When GeSi3C3Sn (C2) is calculated with PBEsol, the distance from tin to the closest atom in its first coordination shell is 2.187 Å and the longest Sn–neighbour distance in the first coordination sphere is 2.485 Å.
We ran MACE-MPA-0 (machine-learned potential) on AuCuPtSn (F-43m) and found that its enthalpy of formation is -0.1 eV/atom.
When HfZrCr2N4 (Pmm2) is calculated with PBEsol, the ρ_calc is 8.957 g/cm^3, the average nearest-neighbor distance is 2.119 Å, the length of lattice vector a is 2.990 Å, the cell parameter along the b axis is 5.144 Å, the c is 5.180 Å and the avg. NN distance at the Cr site (6 neighbors) is 2.097 Å.
We ran Tersoff (force field) on wurtzite Si0.5Ge0.5 (-1.2% [11-20] uniaxial strain) (remark: without LO-TO splitting) and found that its maximum zone-center phonon frequency (no LO-TO splitting) is 455 1/cm. In experiments on Si0.5Ge0.5 (diamond-type random alloy, Fd-3m), the highest zone-centre phonon is 490 cm⁻¹ (film, 300 K, Raman scattering).
When a sheet of LiGaTe2 (in the unit cell of InGaTe2) is calculated with HSE06 (remark: doubtful: this k-mesh is coarse for a metal), the WF is 6.4 eV.
We ran PBEsol on ordered Ge0.2Si0.8C (I-4) (in the unit cell of SnSi4C5) and found that its theoretical E_g (direct) is 1.971 eV.
When HgSnS2 (P-6m2) is calculated with rev-vdW-DF2, the average volume per atom is 32 Å3/atom.
We ran MACE-MPA-0+D3(BJ) (machine-learned potential) on ordered InSb0.75P0.25 (P-43m) (-1.5% [110] uniaxial strain) and found that its lowest zone-centre optic mode frequency (negative when imaginary) is 37.84 1/cm.
We ran PBEsol on Li2MgZrO4 (I-4m2) and found that its average volume per atom is 10 Å3/atom.
We ran PBE+D3(BJ) on MgCl2 (Fm-3m) and found that its average volume per atom is 21 Å3/atom. In the lab, MgCl2 (P-3m1) shows a volume of 22.68 Å³/atom (diffraction).
We ran r2SCAN on Zr3GeO8 (I-42m) and found that its theoretical E_g (direct) is 4.804 eV.
When In3AsSb2 (I4/mmm) (-3% biaxial strain in the (001) plane) is calculated with PBE, the perpendicular strain ε_⊥ along the (001) normal is 1.793 %.
When InBAsSb (Pmm2) is calculated with r2SCAN, the average volume per atom is 23 Å3/atom.
We ran PBE on tetragonal perovskite BaTiO3 ((110)-plane biaxial strain: +2.4%, cell clamped out of plane) (remark: doubtful) and found that its electron effective mass m* is 0.71 m_e. Experiment gives unstrained BaTiO3 (P4mm) an electron mass of 6.5 m_e.
We ran PBE on Li2VCrO4 (C2/m) (+3% uniaxial deformation along [001], cell otherwise fixed) and found that its average nearest-neighbor distance is 2.045 Å, its distance from oxygen to the closest atom in its first coordination shell is 2.011 Å and its longest O–neighbour distance in the first coordination sphere is 2.207 Å.
When SnTi4C3Ge2 (P3m1) is calculated with PBEsol, the enthalpy of formation is 0.1 eV/atom.
We ran r2SCAN+rVV10 on ordered Hf0.5Ti0.5Si2N4 (Pm) (remark: doubtful: it includes the strain energy of another functional's geometry) and found that its enthalpy of formation is -1.3 eV/atom.
When a sheet of GeS (in the unit cell of SnS) is calculated with revPBE, the VBM depth below vacuum is 5.1 eV.
When NaTi2CP (P4mm) is calculated with PBEsol, the theoretical band gap E_g is 0.0 eV.
We ran LDA (VWN) on ZrVC2 (R-3m) (-2.4% [11-20] uniaxial strain) and found that its average DOS within approximately ±0.2 eV of the Fermi level is 0.447 states/eV per atom and its Fermi velocity averaged over the Fermi surface is 3.963 10⁵ m/s.
When wurtzite BP (external pressure of 10 GPa) is calculated with WC, the average volume per atom is 11 Å3/atom. In experiments on BP (F-43m) at ambient pressure, the volume is 11.68 Å³/atom (diffraction).
We ran PBEsol on AuCuIn (P6_3/mmc) and found that its enthalpy of formation is -0.1 eV/atom.
We ran PBE on α-LiAlO2 (+2.4% [1-100] uniaxial strain) and found that its strain energy E_s is 4.900 meV per atom and its stress along the uniaxial loading direction (positive for tension) is 7.725 GPa.
We ran HSE06@PBE on AlBNP (P-6m2) and found that its theoretical band gap E_g is 0.5 eV.